DFT results

Ba2LuBiO6 (R-3) by DFT-HSE06 → volume 15 Å³/atom
Ba2PtH6 (I4/mmm) by DFT-r2SCAN → volume 15 Å³/atom
K2AgAsSe4 (Fddd) by DFT-PBE → magnetic moment 0.0 μB/atom
cesium lithium sulfate (CsLiSO4) (P31c) by DFT-r2SCAN → formation energy -2.0 eV/atom
Ra2HgAs2 (Ibam) by r2SCAN+rVV10 → bulk modulus 39 GPa
YTh2FeSb6 (C2) by DFT-r2SCAN → largest atomic moment 2.59 μB, magnetisation 0.00 T, size of the spin polarisation at Fermi level 0.0 %, lead of parallel spins over the best other order -80.9 meV per magnetic atom
CaC2 (Cmc21) by DFT-r2SCAN → density 2.19 g/cm³, cohesive energy 5.89 eV/atom [observed: CaC2 (I4/mmm): density = 2.22 g/cm³ (specific gravity)]
Cs3TaTe5 (Cmc21) by DFT-r2SCAN → largest atomic moment 0.09 μB, magnetisation 0.01 T, size of the spin polarisation at Fermi level 23 %, lead of parallel spins over the best other order 1 meV per magnetic atom
Rb34Sr7S24 (P1) by DFT-r2SCAN → volume 37 Å³/atom
cesium strontium bromide (CsSrBr3) (P4/mbm) by optB86b-vdW → magnetic moment 0.0 μB/atom
PbCdOCl2 (C2/m) by DD-r2SCANH with spin-orbit coupling → calculated band gap 4.5 eV
AgH4BO4 (C2) by r2SCAN+rVV10 → density 3.88 g/cm³, cohesive energy 4.30 eV/atom
CaLa3Ni4O12 (P-42m) by DFT-HSE06 → band gap by HSE06 0.00 eV
Fe6CoRh (I4/mmm) by DFT-r2SCAN → largest atomic moment 3.00 μB, magnetisation 2.34 T, size of the spin polarisation at Fermi level 25 %, lead of parallel spins over the best other order 270 meV per magnetic atom
K2SiN2 (Ibam), no spin by r2SCAN+rVV10 → volume 16 Å³/atom
Ti3Pt5 (Ibam) by DFT-PBE → formation energy -0.9 eV/atom
VW4C4N (P3m1) by DFT-r2SCAN → volume 10 Å³/atom
gallium oxychloride (GaOCl) (Pnnm) by DFT-HSE06 → calculated least direct gap 3.35 eV
CsCr2F6 (C2) by r2SCAN+U → largest atomic moment 3.10 μB, magnetisation 0.00 T, lead of parallel spins over the best other order -3.7 meV per magnetic atom
CsNi3Sn4Ge (P6/mmm) by DFT-r2SCAN → density 6.33 g/cm³, energy above competing phases 71 meV/atom, cohesive energy 3.69 eV/atom, states at Fermi level 0.52 per eV per atom
RbMnCl4 (R-3), transition: Curie by r2SCAN+U fit to orders, Monte Carlo → Curie temperature by the fit to orders 261 K
Rb3AuS2 (R-3c) by r2SCAN+rVV10 → formation energy -1.1 eV/atom
NaMgAlF6 (Pc) by DFT-r2SCAN → density 3.06 g/cm³, cohesive energy 4.98 eV/atom
Ba2In (Pnma) by DFT-r2SCAN → formation energy -0.4 eV/atom
SrLu2Al2O7 (I4/mmm) by DFT-r2SCAN → formation energy -3.5 eV/atom
lithium gallium selenide (LiGaSe2) (Pmc21) by rev-vdW-DF2 → volume 23 Å³/atom [observed: LiGaSe2 (Pna21): volume = 22.98 Å³/atom (diffraction)]
CaMn2O4 (I41/amd), transition: Néel by r2SCAN+U fit to orders → mean-field Néel temperature by the fit to orders 132 K, Curie-Weiss temperature by the fit to orders -176 K
CuNi2O3 (C2) by r2SCAN+U → formation energy -1.1 eV/atom
Ba2Zn (I4/mmm) by DFT-r2SCAN → magnetic moment 0.0 μB/atom
silicon diarsenide (SiAs2) (P-31m) by r2SCAN+rVV10 → density 4.43 g/cm³, cohesive energy 3.64 eV/atom, states at Fermi level 0.117 per eV per atom [observed: SiAs2 (Pbam): density = 4.3 g/cm³]
Rh2PdSn (Fm-3m) by DFT-r2SCAN → magnetic moment 0.2 μB/atom
Ra9Pr4W11O48 (P1) by DFT-r2SCAN → density 7.30 g/cm³, energy above competing phases 12 meV/atom